## monoclinic LaMn3AlN4 (P21/c)
DFT-r2SCAN results
volume: 12.8 Å³ per atom

## orthorhombic SrZnNiO3 (Pmmn)
r2SCAN+U results
volume: 11.9 Å³ per atom

## orthorhombic Ta4B3 (Cmcm)
DFT-r2SCAN results
volume: 12.2 Å³ per atom

## orthorhombic La2Ni2Se5 (Pnma)
r2SCAN+rVV10 results
volume: 22.1 Å³ per atom

## NbFeNiAs (P42/mmc)
r2SCAN+rVV10 results
volume: 13.5 Å³ per atom

## orthorhombic Ca2Cu5Co4AuGe4O24 (P222)
DFT-r2SCAN results
volume: 9.3 Å³ per atom

## triclinic Al3NbO6 (P1)
DFT-r2SCAN results
volume: 9.5 Å³ per atom

## Hf2NbFe (Imm2)
DFT-r2SCAN results
volume: 18.5 Å³ per atom

## monoclinic SrLa2MoO7 (P21/c)
DFT-HSE06 results
volume: 14.2 Å³ per atom

## rhombohedral Mo5O12 (R-3c)
r2SCAN+U results
volume: 18.9 Å³ per atom

## BaCu2S2 (Pnma)
r2SCAN+rVV10 results
volume: 18.9 Å³ per atom
lab value: volume = 19.51 Å³/atom (diffraction)

## orthorhombic YMoN2 (Pnma)
DFT-r2SCAN results
volume: 12.0 Å³ per atom

## orthorhombic Cr2FeP3 (Pnma)
DFT-r2SCAN results
volume: 12.9 Å³ per atom

## monoclinic NiCoIr2O6 (P2/m)
r2SCAN+U results
volume: 10.3 Å³ per atom

## monoclinic ScVAsSe2 (P2/m)
r2SCAN+rVV10 results
volume: 20.9 Å³ per atom

## Ti3Sb4 (C2/m)
r2SCAN+rVV10 results
volume: 23.6 Å³ per atom